First-principles data

We ran DFT-r2SCAN on cubic NbZn6 (Fm-3m) and found that its volume is 16.8 Å³/atom.

Experiment gives CaH3Ni (Pm-3m) a volume of 8.96 Å³/atom (diffraction). We ran DFT-r2SCAN on cubic CaH3Ni (Pm-3m) and found that its volume is 8.6 Å³/atom.

Experiment gives Ag3PS4 (Pmn21) a volume of 21.32 Å³/atom (diffraction). When monoclinic silver orthothiophosphate (Ag3PS4) (Cm) (spin-paired calculation) is calculated with DFT-HSE06, the volume is 22.0 Å³/atom.

In the lab, Cr3B4 (Immm) shows a volume of 8.20 Å³/atom (diffraction). We ran DFT-PBEsol on Cr3B4 (Immm) and found that its volume is 7.8 Å³/atom.

When GdCoC (P42/mmc) is calculated with DFT-r2SCAN, the volume is 15.7 Å³/atom.

When K2Sr3Br8 (C2/m) is calculated with r2SCAN+rVV10, the volume is 39.7 Å³/atom.

When orthorhombic ordered MgTe0.75S0.25 (Pmm2) is calculated with DFT-r2SCAN, the volume is 30.6 Å³/atom.

When rhombohedral K2MnO8Pb3 (R3m) is calculated with DFT-HSE06, the volume is 17.7 Å³/atom.